At the LDA level, cubic GaB3As4 (P-43m) shows an E_mix (ref. GaAs and BAs, both F-43m) of 183.4 meV/atom. According to Stillinger-Weber (force field), wurtzite ZnS (biaxially strained by +1.5% in the (0001) plane) has a minimum optical phonon frequency ω_min at the Γ point (imaginary modes negative) of 87.26 cm-1. According to PBE, Ag (remark: doubtful: the k-mesh, or the interpolation on it, may be too coarse) has a DOS within ~0.4 eV of EF of 0.311 states/eV per atom. According to PBEsol, InP (remark: without LO-TO splitting) has a highest Γ-point phonon frequency of 296 cm-1. Experimentally, it has a highest zone-centre phonon of 306.9 cm⁻¹ (zinc blende (B3), confocal micro-Raman). According to optB88-vdW, orthorhombic SnCa (Cmcm) has a cell volume per atom of 31 Å3/atom. According to LDA, rock-salt SrTe (Fm-3m) (at a pressure of 2 GPa) has a cell volume per atom of 33 Å3/atom. At the PBE+D3(BJ) level, berndtite (SnS2) (P-3m1) (under biaxial strain of -1.5% in the (0001) plane, other dimensions fixed) shows a calculated E_gap of 1.3 eV. When unstrained SnS2 (CdI2 type, P-3m1) is measured, the band gap is 2.22 eV (single crystal, 300 K, indirect, allowed transitions, optical absorption). According to PBEsol, hcp Ca (input structure: Cmcm, No. 63) has a ρ of 1.633 g/cm^3, an average nearest-neighbour interatomic distance of 3.849 Å, a unit-cell edge length a of 3.849 Å, a cell parameter along the c axis of 6.354 Å and a minimum nearest-neighbour distance for Ca of 3.849 Å. Experiment gives it a = 3.98, c = 6.52 Å (hcp, above 450 C). Experiment gives Ca (α fcc, Fm-3m) a density of 1550 kg/m³ (298 K).